Q: What does r2SCAN meta-GGA give for the (101) surface of La2O3 (P42/nmc)?
A: The ionization potential (IP) is 4.8 eV.

Q: What does r2SCAN meta-GGA give for a (012) slab of TaW2Co2NiB3 (P21/c) (no spin)?
A: The surface formation energy is 3.5 J/m2.

Task: estimate the a search for hops corrected in HSE06 (with a learned potential, which alone relaxed some or all structures) result for Li2MgF4 (P4122) (ion: Li, by: vacancy, directions: 1).
Answer: HSE06 hybrid-functional diffusion barrier of lithium vacancies along the easiest route 0.16 eV

Q: What does r²SCAN+rVV10 give for (CO2)3(BCl3) (P1)?
A: The calculated density is 1.74 g cm⁻³, the E_hull (compound itself excluded from the hull) is 27 meV per atom and the E_coh is 5.17 eV per atom.

Q: What does r2SCAN meta-GGA give for RuO4 (I-43m)?
A: The volume is 18 Å³ per atom.

Task: estimate the r2SCAN meta-GGA result for Mg3InGaO6 (R3m).
Answer: calculated density 4.55 g cm⁻³, E_hull (compound itself excluded from the hull) 54 meV per atom and E_coh 4.96 eV per atom

Q: What does r2SCAN meta-GGA give for MoCuSi (P4/nmm)?
A: The calculated density is 7.91 g cm⁻³, the E_coh is 4.91 eV per atom and the DOS(E_F) is 0.509 per eV per atom.

Task: estimate the HSE06, as a correction to r²SCAN+rVV10 result for a (100) slab of CsAgTe (P4/nmm) (atoms: as cut).
Answer: ionization potential from the HSE06 hybrid functional 3.92 eV and HSE06 electron affinity 2.16 eV

Task: estimate the r2SCAN meta-GGA result for Mo2OsIr2N (P3m1).
Answer: bulk modulus B 359 GPa

Task: estimate the r2SCAN meta-GGA result for Ti3Cu4Sn4 (I-42m) (elements: metals).
Answer: lowest antisite pair formation energy 1.85 eV

Task: estimate the r2SCAN meta-GGA result for L21 Co2TiGa.
Answer: largest atomic magnetic moment 1.18 μ_B, J_s 0.00 T, abs((N_↑ − N_↓)/(N_↑ + N_↓)) at E_F 0.00 % and magnetic energy difference ΔE = E_other − E_FM (lowest-energy other order) -43 meV per magnetic atom
As measured, Co2TiGa (Fm-3m) has a saturation moment per atom of 0.2 μB (L2_1).

Q: What does r²SCAN+rVV10 give for Er2RhSi3 (Fddd)?
A: The volume is 19 Å³ per atom.
Measurements on Er2RhSi3 (P-62c) find a volume of 18.24 Å³/atom (diffraction).

Q: What does r2SCAN meta-GGA give for zinc silicate phase IV?
A: The bulk modulus B is 121 GPa.

Task: estimate the r2SCAN meta-GGA result for CaSn3F12 (P21).
Answer: bulk modulus B 11 GPa

Task: estimate the r2SCAN meta-GGA result for Co8Al7 (P4/m).
Answer: bulk modulus B 183 GPa

Task: estimate the G0W0 with spin-orbit coupling result for K2Nb2MoO6 (Amm2).
Answer: calculated E_g 1.9 eV